At the DFT (PBEsol) level, monoclinic Pt5Yb (Cm) ((001) plane strained biaxially by +2%) (remark: doubtful: the average over energy may be far from the value at the Fermi level itself, and can even change the other way) shows a D(E) averaged from about 0.2 eV below to about 0.2 eV above E_F of 3.230 states/eV per atom.
At the HSE06+D3(BJ) level, 1T-TaS2 (P-3m1) shows a D(E) averaged from about 0.2 eV below to about 0.2 eV above E_F of 0.389 states/eV per atom and a mean carrier speed at the Fermi energy of 6.733 10⁵ m/s.
According to r2SCAN meta-GGA, CaNi3Si2 (P6/mmm) (+1% biaxial strain in the (10-10) plane) has a D(E) averaged from about 0.2 eV below to about 0.2 eV above E_F of 0.602 states/eV per atom, an E_strained − E_unstrained of 2.236 meV per atom and a mean in-plane stress (negative in compression) of 2.775 GPa.
According to r2SCAN meta-GGA, rhombohedral Zn2MgBa (R3m) (uniaxial [0001] strain of -2%) has a D(E) averaged from about 0.2 eV below to about 0.2 eV above E_F of 0.690 states/eV per atom, a mean carrier speed at the Fermi energy of 4.057 10⁵ m/s and an applied uniaxial stress (σ > 0 for tension) of -0.937 GPa.
According to DFT-LDA, tetragonal Cu3RuMg4 (P4/mmm) has a D(E) averaged from about 0.2 eV below to about 0.2 eV above E_F of 0.378 states/eV per atom.
At the r2SCAN meta-GGA level, tetragonal Ni2Fe3 (P4/mmm) (uniaxial [100] strain of -0.8%) shows a D(E) averaged from about 0.2 eV below to about 0.2 eV above E_F of 0.642 states/eV per atom, a spin polarisation in the vicinity of the Fermi level of -60.24 %, a largest local spin magnetic moment μ_spin of 2.952 Bohr magnetons, an E_strained − E_unstrained of 0.591 meV per atom and an applied uniaxial stress (σ > 0 for tension) of -2.372 GPa. In the lab, unstrained Fe0.6Ni0.4 (alloy, Fm-3m) shows an ordered moment of 2.44 μB (polycrystal, for Fe, 298 K, disordered, neutron scattering).
According to HSE06 hybrid DFT, Fe3Co3Ni (I4mm) (+2.4% biaxial strain in the (110) plane, other dimensions held) has a D(E) averaged from about 0.2 eV below to about 0.2 eV above E_F of 0.451 states/eV per atom, a spin polarisation in the vicinity of the Fermi level of -58.88 % and a largest local spin magnetic moment μ_spin of 3.196 Bohr magnetons.
At the AM05+SOC level, cubic uranium antimonide (Fm-3m) shows a D(E) averaged from about 0.2 eV below to about 0.2 eV above E_F of 3.346 states/eV per atom, a largest local spin magnetic moment μ_spin of 1.863 Bohr magnetons and a maximum absolute local orbital moment of 3.269 Bohr magnetons. In experiments on USb (Fm-3m), the ordered moment is 2.85 μB (for U).
According to SG4, monoclinic In3AsSb2 (Cm) has a D(E) averaged from about 0.2 eV below to about 0.2 eV above E_F of 0.407 states/eV per atom.
At the TM level, SrNiCoSn2 (P4/nmm) (-0.5% biaxial strain in the (001) plane) shows a D(E) averaged from about 0.2 eV below to about 0.2 eV above E_F of 0.893 states/eV per atom.
According to DFT (PBEsol), orthorhombic IrNb5 (Cmmm) has a D(E) averaged from about 0.2 eV below to about 0.2 eV above E_F of 0.588 states/eV per atom.
According to v2-sregTM, tetragonal Sn3AgAu4Sr2 (P-4m2) ((001) plane strained biaxially by +2%) has a D(E) averaged from about 0.2 eV below to about 0.2 eV above E_F of 0.354 states/eV per atom.
At the r2SCAN meta-GGA level, TiCo2P2 (I4/mmm) shows a D(E) averaged from about 0.2 eV below to about 0.2 eV above E_F of 0.446 states/eV per atom, a spin polarisation in the vicinity of the Fermi level of 5.36 % and a largest local spin magnetic moment μ_spin of 0.626 Bohr magnetons.
According to HSE06 hybrid DFT, orthorhombic SnAgNi2 (Ama2) (P = 8 GPa) has a D(E) averaged from about 0.2 eV below to about 0.2 eV above E_F of 0.390 states/eV per atom.
According to optB88-vdW, TaPt (Pmma) has a D(E) averaged from about 0.2 eV below to about 0.2 eV above E_F of 0.832 states/eV per atom, a mean carrier speed at the Fermi energy of 3.860 10⁵ m/s, a Voigt–Reuss–Hill shear modulus of 107.6 GPa, a VRH Young's modulus of 282.0 GPa, an isotropic Poisson ratio (VRH) of 0.311 and a longitudinal sound speed in the polycrystalline material of 4.547 km/s.
According to DFT (PBEsol), orthorhombic IrCeCa2 (Cmcm) (remark: doubtful) has a D(E) averaged from about 0.2 eV below to about 0.2 eV above E_F of 2.616 states/eV per atom.